Calculated properties

1. ZnTe [F-43m]: DFT-LDA Hill-averaged Poisson ratio 0.294, longitudinal sound speed in the polycrystalline material 3.915 km/s, shear sound speed (polycrystalline) 2.116 km/s, Debye temperature ΘD from the average sound velocity 235.2 K [experimental value: Poisson's ratio 0.3 (isotropic average of measured elastic constants), longitudinal speed of sound 3.8 km/s (298 K), Debye temperature 225 K (cubic, single crystal)]
2. cubic GeTe [Fm-3m]: r2SCAN meta-GGA Hill-averaged Poisson ratio 0.163, longitudinal sound speed in the polycrystalline material 4.269 km/s, shear sound speed (polycrystalline) 2.710 km/s, Debye temperature ΘD from the average sound velocity 297.1 K [experimental value: GeTe (R3m): Poisson's ratio 0.27 (resonant ultrasound spectroscopy at room temperature); GeTe (rhombohedral, R3m): longitudinal speed of sound 3.384 km/s (ceramic, 300 K, ultrasonic flaw detector), transverse speed of sound 1.959 km/s (ceramic, 300 K, ultrasonic flaw detector), Debye temperature 215.3 K (ceramic, 300 K, from elastic constants, derived from ultrasonic sound velocities)]
3. ordered Hf0.25Ti0.75N [Pm-3m]: DFT (PBEsol) Hill-averaged Poisson ratio 0.232, longitudinal sound speed in the polycrystalline material 8.322 km/s, shear sound speed (polycrystalline) 4.913 km/s, Debye temperature ΘD from the average sound velocity 754.4 K
4. BN [F-43m]: DFT (PBEsol) Hill-averaged Poisson ratio 0.123, empirically predicted hardness HV 58.84 GPa, longitudinal sound speed in the polycrystalline material 16.07 km/s, shear sound speed (polycrystalline) 10.54 km/s, Debye temperature ΘD from the average sound velocity 1905 K [experimental value: Poisson's ratio 0.12 (cubic), Vickers hardness 5000 kgf/mm² (cubic), longitudinal speed of sound 16420 m/s (zincblende, orientational average, from measured elastic moduli), transverse speed of sound 11200 m/s (zinc blende, orientational average, inelastic X-ray scattering), Debye temperature 1700 K (zincblende, derived from infrared spectrum, infrared spectroscopy)]